Volume: theory against experiment

### AgBi2S3Cl (P21/m)
| source | value | notes |
|---|---|---|
| DFT-PBEsol | 22.54 Å³/atom | calculated |
| PET-OMat-S (machine-learned potential) | 24.11 Å³/atom | calculated |
| PET-OMAD-S (machine-learned potential) | 22.56 Å³/atom | calculated |
| DFT-PBE | 24.15 Å³/atom | calculated |
| DFT-r2SCAN | 23.65 Å³/atom | calculated |
| lab | 23.39 Å³/atom | diffraction |

### C6H4BrNO2Pb (C2/c)
| source | value | notes |
|---|---|---|
| r²SCAN+rVV10 | 12.78 Å³/atom | calculated |
| lab | 13.16 Å³/atom | 296 K, diffraction |

### Ba4BiIr3O12 (C2/m)
| source | value | notes |
|---|---|---|
| DFT-r2SCAN | 15.03 Å³/atom | calculated |
| lab | 15.07 Å³/atom | 298 K, diffraction |

### C8H5CuN7O2 (P-1)
| source | value | notes |
|---|---|---|
| r²SCAN+rVV10 | 10.8 Å³/atom | calculated |
| lab | 11.48 Å³/atom | 294 K, diffraction |

### Ni2In3 (P-3m1)
| source | value | notes |
|---|---|---|
| DFT-PBEsol | 17.32 Å³/atom | calculated |
| DFT (LDA) | 16.87 Å³/atom | calculated |
| DFT-HSE06 | 17.6 Å³/atom | calculated |
| DFT-r2SCAN | 17.6 Å³/atom | calculated |
| DFT-PBE | 18.27 Å³/atom | calculated |
| lab | 17.65 Å³/atom | diffraction |

### CeMoO4Br (Pc)
| source | value | notes |
|---|---|---|
| r²SCAN+U | 16.46 Å³/atom | calculated |
| lab | 16.33 Å³/atom | 296 K, diffraction |

### Ca2YW2O8(AsO4) (I41/a)
| source | value | notes |
|---|---|---|
| r²SCAN+rVV10 | 12.32 Å³/atom | calculated |
| DFT-r2SCAN | 12.48 Å³/atom | calculated |
| DFT-HSE06 | 12.53 Å³/atom | calculated |
| lab | 12.41 Å³/atom | 293 K, diffraction |

### C2H6ClN5O4 (P-1)
| source | value | notes |
|---|---|---|
| r²SCAN+rVV10 | 9.4 Å³/atom | calculated |
| lab | 9.80 Å³/atom | 150 K, diffraction |

### RbH2I3O9 (P1)
| source | value | notes |
|---|---|---|
| r²SCAN+rVV10 | 14.43 Å³/atom | calculated |
| DFT-r2SCAN | 15.11 Å³/atom | calculated |
| HSE06+D3 | 14.5 Å³/atom | calculated |
| lab | 15.07 Å³/atom | 293 K, diffraction |

### CsCl-type DyMg
| source | value | notes |
|---|---|---|
| DFT-PBE | 27.14 Å³/atom | calculated |
| PET-OMat-S (machine-learned potential) | 27.01 Å³/atom | calculated |
| DFT-PBEsol | 26.81 Å³/atom | calculated |
| DFT-r2SCAN | 27.2 Å³/atom | calculated |
| MACE-MPA-0 (machine-learned potential) | 27.34 Å³/atom | calculated |
| lab | 27.13 Å³/atom | diffraction |

### C8H7CoNO5 (P-1)
| source | value | notes |
|---|---|---|
| r²SCAN+rVV10 | 9.16 Å³/atom | calculated |
| lab | 9.56 Å³/atom | 293 K, diffraction |

### Mn3Sn (P63/mmc)
| source | value | notes |
|---|---|---|
| BEEF-vdW | 15.31 Å³/atom | calculated |
| DFT (LDA) | 12.78 Å³/atom | calculated |
| PBE0 | 18.42 Å³/atom | calculated |
| DFT-PBEsol | 13.28 Å³/atom | calculated |
| DFT-HSE06 | 18.47 Å³/atom | calculated |
| lab | 15.77 Å³/atom | diffraction |

### C6H4CuN6O2 (P21/m)
| source | value | notes |
|---|---|---|
| r²SCAN+rVV10 | 11.46 Å³/atom | calculated |
| lab | 11.82 Å³/atom | 120 K, diffraction |

### SrTa2O6 (Pnma)
| source | value | notes |
|---|---|---|
| DFT (LDA) | 12.68 Å³/atom | calculated |
| DFT-PBEsol | 13.05 Å³/atom | calculated |
| DFT-r2SCAN | 13.18 Å³/atom | calculated |
| DFT-PBE | 13.52 Å³/atom | calculated |
| DFT-HSE06 | 13.19 Å³/atom | calculated |
| lab | 13.12 Å³/atom | diffraction |

### triclinic Mg2V2O7
| source | value | notes |
|---|---|---|
| DFT-r2SCAN | 12.06 Å³/atom | calculated |
| DFT-PBEsol | 12.08 Å³/atom | calculated |
| SevenNet-0+D3(BJ) (machine-learned potential) | 12.19 Å³/atom | calculated |
| r²SCAN+rVV10 | 11.91 Å³/atom | calculated |
| DFT-HSE06 | 12.16 Å³/atom | calculated |
| lab | 12.13 Å³/atom | diffraction |

### K2GeTe4 (P21/c)
| source | value | notes |
|---|---|---|
| r²SCAN+rVV10 | 36.69 Å³/atom | calculated |
| DFT-HSE06 | 39.55 Å³/atom | calculated |
| HSEsol | 36.76 Å³/atom | calculated |
| DFT-r2SCAN | 38.47 Å³/atom | calculated |
| lab | 37.42 Å³/atom | diffraction |